## Ba2 Cl2 F1 H1 (No. 115)
optPBE-vdW results
elastic modulus C33: 55.95 GPa
elastic modulus C44: 19.22 GPa
ν_VRH: 0.291
aggregate compressional wave velocity VP: 3.917 km/s
speed of sound (shear waves, polycrystal): 2.126 km/s
θD from elastic constants: 246.0 K

## Ca4 P1 Sn1 (No. 123)
DFT-PBEsol results
elastic modulus C33: 84.51 GPa
elastic modulus C44: 16.15 GPa
ħω_p (directional average): 2.367 eV
ωp (basal plane): 2.199 eV
Drude ħω_p (c-axis component): 2.672 eV
directionally averaged resistivity–mean free path product: 33.55 10⁻¹⁶ Ω m²

## In1 Mg1 Pd1 Ti1 (No. 99)
DFT-PBEsol results
elastic modulus C33: 100.7 GPa
elastic modulus C44: 50.37 GPa
ħω_p (directional average): 3.855 eV
ωp (basal plane): 3.537 eV
Drude ħω_p (c-axis component): 4.423 eV
directionally averaged resistivity–mean free path product: 13.76 10⁻¹⁶ Ω m²

## ordered MoAs0.4P0.6 (No. 187)
DFT-PBEsol results
elastic modulus C33: 465.2 GPa
elastic modulus C44: 174.9 GPa
ν_VRH: 0.254
aggregate compressional wave velocity VP: 7.001 km/s
speed of sound (shear waves, polycrystal): 4.021 km/s
θD from elastic constants: 541.9 K

## Al1 Pd1 Y4 Zn2 (No. 166)
DFT-PBEsol results
elastic modulus C33: 142.4 GPa
elastic modulus C44: 33.10 GPa
ν_VRH: 0.299
aggregate compressional wave velocity VP: 4.514 km/s
speed of sound (shear waves, polycrystal): 2.418 km/s
θD from elastic constants: 288.1 K

## C1 Ge3 Sn2 (No. 156)
HISS results
elastic modulus C33: 199.4 GPa
elastic modulus C44: 48.37 GPa
ν_VRH: 0.234
Vickers hardness (empirical model): 8.049 GPa
aggregate compressional wave velocity VP: 5.093 km/s
speed of sound (shear waves, polycrystal): 3.001 km/s

## C1 In2 O1 (No. 122)
DFT-PBEsol results
elastic modulus C33: 166.3 GPa
elastic modulus C44: 62.72 GPa
ν_VRH: 0.341

## Zr3TaV4Ge4 (I4mm)
DFT-HSE06 results
elastic modulus C33: 344.0 GPa
elastic modulus C44: 106.9 GPa
ν_VRH: 0.286
aggregate compressional wave velocity VP: 5.994 km/s
speed of sound (shear waves, polycrystal): 3.281 km/s
θD from elastic constants: 430.3 K

## Ga1 Si1 V4 (No. 123)
DFT-PBEsol results
elastic modulus C33: 320.2 GPa
elastic modulus C44: 114.3 GPa
ν_VRH: 0.289
aggregate compressional wave velocity VP: 6.990 km/s
speed of sound (shear waves, polycrystal): 3.807 km/s
θD from elastic constants: 536.9 K

## Ag1 Cu5 (No. 123)
DFT-PBEsol results
elastic modulus C33: 172.6 GPa
elastic modulus C44: 82.59 GPa
ħω_p (directional average): 8.484 eV
ωp (basal plane): 8.459 eV
Drude ħω_p (c-axis component): 8.532 eV
directionally averaged resistivity–mean free path product: 7.425 10⁻¹⁶ Ω m²

## Mo4 Nb1 Zr1 (No. 164)
DFT-HSE06 results
elastic modulus C33: 231.4 GPa
elastic modulus C44: 90.50 GPa
ν_VRH: 0.348
aggregate compressional wave velocity VP: 5.752 km/s
speed of sound (shear waves, polycrystal): 2.776 km/s
θD from elastic constants: 364.1 K

## Sc2O3 (R-3)
DFT-PBEsol results
elastic modulus C33: 204.1 GPa
elastic modulus C44: 68.03 GPa
ν_VRH: 0.266
aggregate compressional wave velocity VP: 8.343 km/s
speed of sound (shear waves, polycrystal): 4.714 km/s
θD from elastic constants: 678.0 K
measured: Sc2O3 (Ia-3): Poisson's ratio = 0.288 (polycrystal, 99.8% dense, ultrasonic pulse-echo), longitudinal speed of sound = 8.803 km/s (polycrystal, 99.8% dense, ultrasonic pulse-echo), transverse speed of sound = 4.8 km/s (at room temperature, by ultrasonic pulse-echo, on a polycrystal)

## N2 O1 Ti2 (No. 139)
DFT (LDA) results
elastic modulus C33: 265.9 GPa
elastic modulus C44: 29.04 GPa
ν_VRH: 0.391

## ilmenite-type CaPbO3
DFT (LDA) results
elastic modulus C33: 156.2 GPa
elastic modulus C44: 53.12 GPa
ν_VRH: 0.313
aggregate compressional wave velocity VP: 5.207 km/s
speed of sound (shear waves, polycrystal): 2.719 km/s
θD from elastic constants: 377.8 K

## Ge1 Si1 W1 (No. 123)
vdW-DF2 results
elastic modulus C33: 311.4 GPa
elastic modulus C44: 127.3 GPa
ν_VRH: 0.169
aggregate compressional wave velocity VP: 5.536 km/s
speed of sound (shear waves, polycrystal): 3.495 km/s
θD from elastic constants: 457.3 K

## Au1 Co1 In4 (No. 123)
DFT-PBEsol results
elastic modulus C33: 126.7 GPa
elastic modulus C44: 33.60 GPa
ν_VRH: 0.338
aggregate compressional wave velocity VP: 3.737 km/s
speed of sound (shear waves, polycrystal): 1.850 km/s
θD from elastic constants: 224.0 K

## Hf2 S2 Se4 Zr1 (No. 164)
optB88-vdW results
elastic modulus C33: 38.75 GPa
elastic modulus C44: 10.62 GPa
ν_VRH: 0.231

## O2 Pd1 (No. 166)
rVV10 results
elastic modulus C33: 58.70 GPa
elastic modulus C44: 12.83 GPa
ν_VRH: 0.282

## Ge1 Sc2 Zn3 (No. 166)
DFT-HSE06 results
elastic modulus C33: 84.12 GPa
elastic modulus C44: 63.64 GPa
ν_VRH: 0.260
aggregate compressional wave velocity VP: 4.996 km/s
speed of sound (shear waves, polycrystal): 2.844 km/s
θD from elastic constants: 364.9 K

## Se6 Sn2 Ti1 (No. 148)
rVV10 results
remark: doubtful: it relaxed to a cell whose proportions differ from the given one's by over 8%
elastic modulus C33: 38.56 GPa
elastic modulus C44: 4.69 GPa
ν_VRH: 0.360

## Al1 La1 Pt2 Ti1 (No. 119)
DFT-PBEsol results
elastic modulus C33: 183.7 GPa
elastic modulus C44: 29.00 GPa
ħω_p (directional average): 2.929 eV
ωp (basal plane): 3.384 eV
Drude ħω_p (c-axis component): 1.682 eV
directionally averaged resistivity–mean free path product: 16.75 10⁻¹⁶ Ω m²

## F6 Sr1 Ti1 (No. 166)
DFT-PBEsol results
elastic modulus C33: 119.9 GPa
elastic modulus C44: 18.38 GPa
ν_VRH: 0.386
aggregate compressional wave velocity VP: 4.556 km/s
speed of sound (shear waves, polycrystal): 1.965 km/s
θD from elastic constants: 282.1 K

## Pt6 V1 W1 (No. 187)
DFT-PBEsol results
elastic modulus C33: 473.2 GPa
elastic modulus C44: 87.13 GPa
ν_VRH: 0.330
aggregate compressional wave velocity VP: 4.763 km/s
speed of sound (shear waves, polycrystal): 2.401 km/s
θD from elastic constants: 326.8 K

## CsRbCaF4 (I4mm)
DFT-PBEsol results
elastic modulus C33: 66.25 GPa
elastic modulus C44: 10.49 GPa
ν_VRH: 0.305
aggregate compressional wave velocity VP: 3.908 km/s
speed of sound (shear waves, polycrystal): 2.068 km/s
θD from elastic constants: 252.7 K